formula  space group  case  method  remark  result  experimental value
(001)-oriented tetragonal Ba2HfS2Se2 surface  I4/mmm, No. 139  t_film = 16.2 Å  r2SCAN+rVV10  -  ionization potential (IP) 4.89 eV  -
monoclinic SnGe8C  Cm, No. 8  -  r2SCAN  -  K0 76 GPa  -
trigonal Cs2PtF6  P-3m1, No. 164  -  r2SCAN  -  unit-cell parameter a 6.230 angstrom; length of lattice vector c 4.981 angstrom  a = 6.225, c = 5.018 Å (298 K, powder X-ray diffraction)
Hg2ZnTe3  I-4m2  -  HSE06  -  calculated Eg^dir 0.512 eV  -
V  Im-3m  -  HSEsol  -  DOS near EF (about ±0.4 eV) 1.281 states/eV per atom  -
Nb2Ga3Al3  P-4m2  Ta substituting for Nb, 1 in 8  PBEsol  -  calculated HOMO-LUMO energy gap ΔEHL 0.000 eV  -
orthorhombic K2P3  Fddd, No. 70  V_{P}^{×} defect (site 1 of 2), 40 atoms per supercell  GW (G0W0 from r2SCAN)  -  calculated HOMO-LUMO energy gap ΔEHL 1.457 eV  -
tetragonal YZrGe  I4/mmm, No. 139  -  PBEsol  -  DOS near EF (about ±0.2 eV) 1.095 states/eV per atom; G_VRH 46.16 GPa; E_VRH 118.7 GPa; elastic stiffness coefficient c11 124.3 GPa; elastic stiffness coefficient c12 91.17 GPa; elastic stiffness coefficient c13 53.95 GPa  -
Hf3ZrS2Se6  Pm  -  rVV10  -  K0 36 GPa  -
tetragonal K3FeO2  P4_12_12, No. 92  N_{O} defect, 1 in every 8 substituted  BLYP+U  doubtful: the moment doesn't fit the electron count, so bands are partly filled on this k-mesh  M_tot per cell 11.97 μB; maximum atom-resolved spin moment 3.015 μB  -
BaBi2O6  P-31m  (10-11) surface, 7.4 Å film  HSE06  -  calculated Eg^dir 2.874 eV  bulk BaBi2O6 (P-31m): optical gap 2.6 eV (diffuse reflectance)
rhombohedral SrIrZn2  R3m, No. 160  La_{Sr} defect, 1 in every 8 substituted  PBEsol  -  energy of substitution -0.60 eV  -
(11-20)-oriented rhombohedral BaSrSbI surface  R3m, No. 160  t_film = 7.3 Å  LDA  -  conduction band minimum below the vacuum level 2.35 eV  -
orthorhombic Mn2HfWO8  Cmmm, No. 65  S_{O} defect (next to 2 Mn and 1 W), 1 in every 16 substituted  PBEsol  not the ground state  energy of substitution 3.30 eV  -
In3Ga3N5As  Cm  -  r2SCAN-L  -  DOS near EF (about ±0.4 eV) 0.075 states/eV per atom  -
rhombohedral B13C2  R-3m, No. 166  In_{B} defect (next to 2 C), 1 in every 26 substituted  PBEsol+D3  doubtful: it includes the strain energy of another functional's geometry  energy of substitution 2.66 eV  -
tetragonal Ag8Ga  I4/mmm, No. 139  V_{Ag}^{×} defect (next to 10 Ag and 2 Ga), 27 atoms per supercell  PBEsol  -  DOS near EF (about ±0.4 eV) 0.296 states/eV per atom  -
double perovskite Sr2CoNbO6  Fm-3m, No. 225  La_{Sr} defect, 1 in every 8 substituted  r2SCAN  doubtful: the cells may be in different spin or electronic states, so their differences needn't come from the stated change  unit-cell parameter a 7.923 angstrom; mean distance between the dopant and its 12 nearest neighbours 2.754 angstrom; lattice volume change on a per-atom basis 6.341 %  -
TiAu4  C2/m  Pb substituting for Au, 1 in 24  optB88-vdW  doubtful: it includes the strain energy of another functional's geometry  energy of substitution 1.80 eV  -
monoclinic Sr3Au2Sn3Pb  Cm, No. 8  -  r2SCAN  doubtful: this method may have relaxed the cell to another structure than the given one  DOS near EF (about ±0.4 eV) 0.427 states/eV per atom; G_VRH 19.09 GPa; E_VRH 50.16 GPa; highest Γ-point phonon frequency of the simulation cell 159.5 1/cm; mixing enthalpy with respect to C2/m Sr3Au2Sn4 and C2/m Sr3Au2Pb4 0.063 meV/atom  -
CeRhPb  P-62m  neutral Ce-on-Rh antisite (next to 3 Ce and 6 Pb), 27-atom cell, from the pure elements  MACE-MPA-0 (machine-learned potential)  -  formation enthalpy 1.78 eV  -
(010)-oriented monoclinic Tl2Cu2HfS4 surface  C2/m, No. 12  t_film = 7.4 Å  N12  -  conduction band minimum below the vacuum level 3.23 eV  -
ullmannite-type IrSbS  -  -  rSCAN  doubtful: it includes the strain energy of another functional's geometry  E_f -0.59 eV per atom  -
(100)-oriented tetragonal YPt3P surface  I4mm, No. 107  t_film = 4.0 Å  r2SCAN  -  work function 3.96 eV  -
Ca4Mn5CuNi2As8  Fmm2  -  r2SCAN  -  theoretical density 5.336 g/cm³; mean NN distance 2.577 angstrom; unit-cell parameter a 8.618 angstrom; unit-cell edge length b 9.076 angstrom; length of lattice vector c 19.34 angstrom; mean Cu–neighbor distance (4 nearest neighbors) 2.471 angstrom  -
Ba3Zn2P4  C2/m  In substituting for Zn, 1 in 8  r2SCAN  -  calculated HOMO-LUMO energy gap ΔEHL 0.000 eV  -
(101)-oriented tetragonal Ca5PdAg4 surface  P4/mmm, No. 123  t_film = 10.6 Å  PBEsol  -  work function 3.27 eV  -
tetragonal CrCo5Ga4  P4/mmm, No. 123  -  PET-OMat-S (machine-learned potential)  -  elastic stiffness coefficient c44 106.6 GPa; Poisson's ratio (Voigt–Reuss–Hill average) 0.319; longitudinal wave velocity of the polycrystalline aggregate 5.586 km/s; polycrystalline shear wave velocity 2.881 km/s; Debye characteristic temperature from elastic data 420.4 K  -
(10-10)-oriented hexagonal CaPd2Sn surface  P6_3/mmc, No. 194  t_film = 3.9 Å  PBEsol  -  surface formation energy 1.31 J/m²  -
rhombohedral GaSnTe  R-3m, No. 166  isolated sheet, 1 monolayer  LDA  -  E_f -0.10 eV per atom  -
cubic Nb3Ir  Pm-3n, No. 223  Ag_{Ir} defect, 1 in every 8 substituted  AM05  -  DOS near EF (about ±0.4 eV) 0.831 states/eV per atom  -
orthorhombic FeCoNi3  Cmcm, No. 63  -  MACE-MPA-0 (machine-learned potential)  -  V/N 11.2 A^3/atom  -